DFT results

Within AM05, PtAlGe [F-43m] (remark: doubtful) is found to have a DOS within ~0.4 eV of E_F of 0.379 states/eV per atom. Within SevenNet-0 (machine-learned potential), CaMgAl [Imma] is found to have a lowest ω_opt(Γ) (< 0 if imaginary) of 115.3 1/cm. rhombohedral Sb₂Te₃ [R-3m] (+1.6% uniaxial strain along [1-100], other dimensions held) was studied in r2SCAN0+SOC, where its calculated bandgap energy equals 0.56 eV. Measurements on unstrained Sb2Te3 (rhombohedral, R-3m) find a band gap of 0.3 eV. Within MACE-MPA-0 (machine-learned potential), Ba₃Sc₂ZrO₉ [P-3m1] is found to have a ΔH_f of -3.08 eV per atom. InGa₂BSb₄ [Pm] was studied in PBEsol, where its lowest ω_opt(Γ) (< 0 if imaginary) equals 27.43 1/cm. Within HSE06+D3(BJ), ZrTe [P4/nmm] (-1.2% biaxial strain in the (001) plane) is found to have a calculated bandgap energy of 0.00 eV. Within rev-vdW-DF2, Zr₃PtGa₅ [P-62m] is found to have a volume of 17.5 Å^3/atom. Within MACE-MPA-0+D3(BJ) (machine-learned potential), Sr₂ZrPdO₆ [Fm-3m] is found to have a ΔH_f of -2.54 eV per atom. BaGeAs₂O₈ [C2/m] was studied in PBEsol, where its lowest ω_opt(Γ) (< 0 if imaginary) equals 53.16 1/cm. Within r2SCAN+rVV10, BaSr₂MgSi₂O₈ [P-3m1] is found to have a ΔH_f of -3.33 eV per atom. CuAlSn [F-43m] was studied in r2SCAN+rVV10, where its volume equals 18.3 Å^3/atom. Mg₃Co₄Si₄ [I-43m] was studied in MACE-MPA-0 (machine-learned potential), where its incompressibility equals 122 GPa. Lu₃Y₂GaN₆ [P-6m2] was studied in HSE06 (remark: doubtful), where its effective mass of electrons equals 0.35 mₑ. Within optB88-vdW, Rb4NaH5 [R-3m] is found to have a volume of 23.7 Å^3/atom. ordered Ge₀.₅Si₀.₅O₂ [Cmmm] (-2% biaxial strain in the (001) plane) was studied in r2SCANh, where its calculated bandgap energy equals 5.31 eV. In₂Te₅ [I4/m] was studied in r²SCAN (remark: doubtful), where its effective mass of electrons equals 0.32 mₑ. Within HSE06+D3, TiAs₂O₆F₂ [P-3] (on the lattice of TiP2O6F2) is found to have a nearest-neighbor distance averaged over all atoms of 1.689 angstrom and an As-site bond length averaged over the 4 nearest neighbours of 1.667 angstrom. NaTlSe₂S [Cm] was studied in r²SCAN, where its volume equals 28.5 Å^3/atom. Within LDA, Zn4TeSe3 [P-43m] is found to have a volume of 23.2 Å^3/atom. K₂ScF₅ [P4/mmm] was studied in PET-MAD-S 1.6 (machine-learned potential), where its lowest ω_opt(Γ) (< 0 if imaginary) equals -52.89 1/cm. K₂SrGeCl₆ [R3] was studied in MACE-MPA-0 (machine-learned potential) (remark: without LO-TO splitting), where its highest phonon wavenumber at q = 0 (without LO–TO splitting) equals 230 1/cm. Within PBEsol, monoclinic RbCN (remark: doubtful) is found to have an a of 7.771 angstrom, a unit-cell parameter b of 4.525 angstrom, a c lattice constant of 9.266 angstrom and a lattice parameter β (conventional cell) of 106.9 degrees. Experiment gives it a = 7.8, b = 4.876, c = 9.527 Å (4 K, neutron powder diffraction, on the paper's own axes). CaLa₂Se₄ [Fd-3m] was studied in HSE06, where its calculated smallest direct gap equals 3.104 eV. Nb [Fd-3m] was studied in HSE06, where its calculated bandgap energy equals 0.00 eV. Experiment gives Nb (phase not stated) a band gap of 0 eV (a metal, no gap).